DFT results

Ni2InSn (Fm-3m), (110) surface plane, 6.7 Å thick film; DFT-PBE; work function: 4.44 eV
HfWN2 (P-6m2), (11-20) surface plane, 4.4 Å thick film; DFT-r2SCAN; work function: 4.12 eV
rock-salt AlN, (110) surface plane, 4.3 Å thick film; DFT-PBEsol; work function: 4.42 eV; vs observed: AlN (P63mc): work function 4.7 eV
HfSe2, neutral Se vacancy in a sheet, 36-atom cell; DFT-PBEsol; work function: 4.77 eV
aurostibite (AuSb2), (001) surface plane, 6.8 Å thick film; DFT-PBEsol (remark: doubtful: the cells may differ in a second way, such as a distortion that only some of them made, so their differences needn't come from the stated change); work function: 4.49 eV
Nb2W2MoS10 (Cm), isolated sheet, layer count 2; r²SCAN+D3(BJ); work function: 6.03 eV
1T-NbSe2 (P-3m1), isolated sheet, layer count 3; DFT-r2SCAN; work function: 5.10 eV; vs observed: NbSe2 (P63/mmc): work function 5.9 eV
Fe3MnPtNi (P4mm), (110) surface plane, 5.4 Å thick film; DFT-PBEsol; work function: 4.78 eV
Ta5WC6 (Cmmm), (010) surface plane, 20.1 Å thick film; DFT-PBE; work function: 3.78 eV
IrPd2NiGe2 (P-4m2), (001) surface plane, 12.7 Å thick film; DFT-PBE; work function: 4.60 eV
MoSeTe (R3m), sheet, 4 layers; DFT (LDA) (remark: doubtful); work function: 5.64 eV
NiZnSn2, slab model of the (10-10) surface, ~7 Å thick, outermost Sn replaced by Al; vdW-DF-C09; work function: 4.12 eV